According to EAM (force field), MoPt4 (I4/mmm) (remark: without LO-TO splitting) has an ω_max(Γ) of 179 cm^-1.

According to EAM (force field), Pt8Ni (I4/mmm) has a second-order elastic constant C44 of 90.05 GPa, a Poisson's ratio (Voigt–Reuss–Hill average) of 0.383, a polycrystalline P-wave velocity of 4.275 km s⁻¹, a transverse wave speed cT in a polycrystalline solid of 1.863 km s⁻¹ and a Debye temperature derived from elastic moduli of 256.6 K.

At the r2SCAN meta-GGA level, Hf6CrOsRu4 (Immm) shows a calculated bandgap of 0.0 eV.

Experiment gives C6H11AuCl2S3 (P212121) a volume of 12.47 Å³/atom (173 K, diffraction). At the HSE06+D3 level, C6H11AuCl2S3 (#19) shows a mean atomic volume of 13 Å^3/atom.